Computed values

Formula; Space group; System; Functional; Remark; Calculated E_gap [eV]; experiment
α-aluminium sulfide; -; +1% biaxial strain in the (0001) plane; HSE06@PBE; -; 4.1; unstrained Al2S3 (α, P61): band gap 4.1 eV (300 K)
CuBiNF; P3m1; -; DFT-HSE06; -; 1.1; -
strontium hafnate; P6_3/mmc; -; DFT-r2SCAN; -; 4.3; SrHfO3 (cubic perovskite, Pm-3m): band gap 6.1 eV
manganese telluride; Cmcm; -3% uniaxial strain along [010]; DFT-PBEsol; -; 0.0; unstrained MnTe (hexagonal, P63/mmc): optical gap 1.35 eV (80 K, optical absorption)
Ru4GeSi3; R3; -; HSEsol; doubtful: the step to a band edge, which was taken from another method's bands, may not hold here; 0.6; -
BiIr2NbS8; Pmn2_1; -2% biaxial strain in the (001) plane; PBE0; -; 1.6; -
Al4As3Sb; Pmm2; -0.8% biaxial strain in the (100) plane; PBEsol0; -; 2.3; -
c-boron arsenide; -; at 4 GPa; DFT-PBEsol; -; 1.1; BAs (zincblende, F-43m) at ambient pressure: band gap 1.82 eV
Cs2NaBiF6; Fm-3m; -; optB88-vdW; -; 5.1; -
GaAl3O6; R-3; -; HSE06@PBE; -; 6.4; GaAl3O6 (alloy, R-3c): band gap 7.88 eV (film, XPS energy-loss onset)
MoSTe; R3m; +2.4% biaxial strain in the (0001) plane; GW (G0W0 from PBEsol); -; 0.5; -
PZT 50/50; P4mm; -; GW (G0W0 from PBEsol); -; 3.6; -